Mg$_{3}$ZnN (Pm-3m, cubic) / SevenNet-0 (machine-learned potential) / modulus of rigidity (Hill average): 20.65 GPa / Young's modulus (Voigt–Reuss–Hill average): 54.76 GPa / single-crystal elastic constant C11: 74.04 GPa / single-crystal elastic constant C12: 41.61 GPa / single-crystal elastic constant C44: 24.28 GPa / Hill-averaged Poisson ratio: 0.326
PbRe2O6 (P-31m) / PBEsol (remark: doubtful) / modulus of rigidity (Hill average): 36.06 GPa / Young's modulus (Voigt–Reuss–Hill average): 96.29 GPa / single-crystal elastic constant C11: 199.5 GPa / single-crystal elastic constant C12: 122.1 GPa / single-crystal elastic constant C13: 70.69 GPa / single-crystal elastic constant C33: 84.09 GPa
SrCa$_{2}$F$_{6}$ (P-31m, trigonal) / PBEsol / modulus of rigidity (Hill average): 22.94 GPa / Young's modulus (Voigt–Reuss–Hill average): 60.44 GPa / single-crystal elastic constant C11: 103.3 GPa / single-crystal elastic constant C12: 53.35 GPa / single-crystal elastic constant C13: 47.02 GPa
Cd$_{2}$SrO$_{3}$ (P-3m1, trigonal) / PBEsol / modulus of rigidity (Hill average): 45.53 GPa / Young's modulus (Voigt–Reuss–Hill average): 121.6 GPa / single-crystal elastic constant C11: 190.4 GPa / single-crystal elastic constant C12: 99.84 GPa / single-crystal elastic constant C13: 89.02 GPa
BaPt2As (I-42d) / HISS / modulus of rigidity (Hill average): 20.84 GPa / Young's modulus (Voigt–Reuss–Hill average): 57.65 GPa / single-crystal elastic constant C11: 128.4 GPa / single-crystal elastic constant C12: 29.39 GPa / single-crystal elastic constant C13: 63.02 GPa / single-crystal elastic constant C33: 220.9 GPa
Na3Ba2CaP2As (Amm2) / PET-MAD-S 1.6 (machine-learned potential) / modulus of rigidity (Hill average): 26.21 GPa / Young's modulus (Voigt–Reuss–Hill average): 63.57 GPa / Hill-averaged Poisson ratio: 0.213 / longitudinal sound speed in the polycrystalline material: 4.490 km s⁻¹ / isotropic aggregate V$_{S}$: 2.712 km s⁻¹ / Debye temperature (elastic): 297.7 K
Co4In3Ge (Pmmm) / PET-OMat-S (machine-learned potential) / modulus of rigidity (Hill average): 44.07 GPa / Young's modulus (Voigt–Reuss–Hill average): 117.9 GPa / maximum phonon frequency at Γ (simulation cell): 256.2 cm⁻¹ / Hill-averaged Poisson ratio: 0.338 / longitudinal sound speed in the polycrystalline material: 4.414 km s⁻¹ / isotropic aggregate V$_{S}$: 2.184 km s⁻¹
Ti4O (Pm-3m) / MACE-MPA-0 (machine-learned potential) / modulus of rigidity (Hill average): 51.71 GPa / Young's modulus (Voigt–Reuss–Hill average): 138.3 GPa / single-crystal elastic constant C11: 179.5 GPa / single-crystal elastic constant C12: 122.4 GPa / single-crystal elastic constant C44: 76.94 GPa / Hill-averaged Poisson ratio: 0.337
CsRbIn2Cl6 (Cm) / r2SCAN / modulus of rigidity (Hill average): 4.13 GPa / Young's modulus (Voigt–Reuss–Hill average): 10.63 GPa / Hill-averaged Poisson ratio: 0.285 / longitudinal sound speed in the polycrystalline material: 2.161 km s⁻¹ / isotropic aggregate V$_{S}$: 1.184 km s⁻¹
zincblende zinc sulphide (F-43m, cubic) / Stillinger-Weber (force field) / modulus of rigidity (Hill average): 21.84 GPa / Young's modulus (Voigt–Reuss–Hill average): 59.99 GPa / single-crystal elastic constant C11: 104.5 GPa / single-crystal elastic constant C12: 66.17 GPa / single-crystal elastic constant C44: 23.81 GPa / Hill-averaged Poisson ratio: 0.373; vs experiment: shear modulus = 33 GPa (cubic, polycrystal, 293 K), Young's modulus = 75 GPa (zincblende), C11 = 104.6 GPa (single crystal, 300 K), C12 = 65 GPa (cubic, single crystal), C44 = 43.6 GPa (cubic, single crystal), Poisson's ratio = 0.31 (sphalerite, isotropic polycrystal average)
Mg$_{2}$AlGa$_{3}$O$_{8}$ (Cm, monoclinic) / PBEsol / modulus of rigidity (Hill average): 95.32 GPa / Young's modulus (Voigt–Reuss–Hill average): 245.7 GPa / maximum phonon frequency at Γ (simulation cell): 726.8 cm⁻¹ / E$_{mix}$ (ref. MgAl$_{2}$O$_{4}$ and MgGa$_{2}$O$_{4}$, both Cmcm): 5.082 meV atom⁻¹ / Hill-averaged Poisson ratio: 0.289 / longitudinal sound speed in the polycrystalline material: 7.774 km s⁻¹
LaBN2 (R-3m) / PET-MAD-S 1.6 (machine-learned potential) / modulus of rigidity (Hill average): 25.53 GPa / Young's modulus (Voigt–Reuss–Hill average): 70.68 GPa / single-crystal elastic constant C11: 155.8 GPa / single-crystal elastic constant C12: 60.45 GPa / single-crystal elastic constant C13: 73.84 GPa / single-crystal elastic constant C33: 198.9 GPa
Sr$_{2}$Cu$_{2}$GeSi (P4mm, tetragonal) / PET-OMat-S (machine-learned potential) / modulus of rigidity (Hill average): 29.01 GPa / Young's modulus (Voigt–Reuss–Hill average): 71.61 GPa / single-crystal elastic constant C11: 100.6 GPa / single-crystal elastic constant C12: 20.77 GPa / single-crystal elastic constant C13: 30.53 GPa / single-crystal elastic constant C33: 53.15 GPa
Zr$_{2}$RuN$_{3}$ (P-3m1, trigonal) / PET-OMat-S (machine-learned potential) / modulus of rigidity (Hill average): 137.3 GPa / Young's modulus (Voigt–Reuss–Hill average): 350.6 GPa / single-crystal elastic constant C11: 458.0 GPa / single-crystal elastic constant C12: 151.6 GPa / single-crystal elastic constant C13: 192.5 GPa / single-crystal elastic constant C33: 371.6 GPa
Ba$_{2}$SCl$_{2}$ (P-3m1, trigonal) / PET-OMat-S+D3(BJ) (machine-learned potential) / modulus of rigidity (Hill average): 14.46 GPa / Young's modulus (Voigt–Reuss–Hill average): 38.04 GPa / single-crystal elastic constant C11: 54.89 GPa / single-crystal elastic constant C12: 30.60 GPa / single-crystal elastic constant C13: 26.94 GPa / single-crystal elastic constant C33: 38.50 GPa
In$_{2}$GaSb$_{3}$ (I-4m2, tetragonal) / PET-OMAD-S (machine-learned potential) / modulus of rigidity (Hill average): 22.13 GPa / Young's modulus (Voigt–Reuss–Hill average): 56.93 GPa / single-crystal elastic constant C11: 78.04 GPa / single-crystal elastic constant C12: 21.06 GPa / single-crystal elastic constant C13: 34.81 GPa / single-crystal elastic constant C33: 61.46 GPa